Simulation summary

When the (0 0 1) surface of Zr₃CN₂ in #139 (thickness t = 6.9 Å) is calculated with PBEsol, the work function is 2.4 eV.
We ran r2SCAN on the (1 1 1) surface of L12 CuAu₃ (thickness t = 9.2 Å) and found that its work function is 5.0 eV.
When the (11-20) surface of SrGe2 in P-3m1 (6.2 Å film) is calculated with PBEsol, the work function is 3.7 eV.
When the (0 0 1) surface of fcc Zr (thickness t = 9.1 Å) is calculated with PBE, the work function is 3.9 eV. As measured, Zr (P63/mmc) has a work function of 4.05 eV (photoelectric measurement).
We ran PBE on the (0 1 0) surface of Nb₂WMo₂ in #42 (thickness t = 9.1 Å) and found that its work function is 4.5 eV.
We ran PBEsol on the (11-20) surface of Al₂CS in #160 (thickness t = 10.2 Å) and found that its work function is 4.1 eV.
We ran PBE on the (0 1 0) surface of TaWMo in #42 (thickness t = 4.6 Å) and found that its work function is 4.6 eV.
We ran HSEsol on the (1 0 0) surface of TiNbO₄ in #119 (thickness t = 7.8 Å) (remark: doubtful: this k-mesh is coarse for a metal) and found that its work function is 4.0 eV.
When a neutral vacant antimony site (Vac(Sb)) (next to 1 S and 5 Te) in a sheet of ordered Sb₂S₁.₅Te₁.₅ (20-atom simulation cell) is calculated with PBE+D3 (remark: doubtful), the work function is 5.9 eV.
We ran PBEsol on a (001) film of WSi2 (about 8 Å thick, with As for the outermost Si) and found that its work function is 4.9 eV.
We ran optB86b-vdW on the (0 0 1) surface of IrCoGeSi in #4 (thickness t = 14.1 Å) and found that its work function is 4.9 eV.
When the (110) surface of NbNiSi in F-43m (3.9 Å film) is calculated with PBE, the work function is 4.4 eV.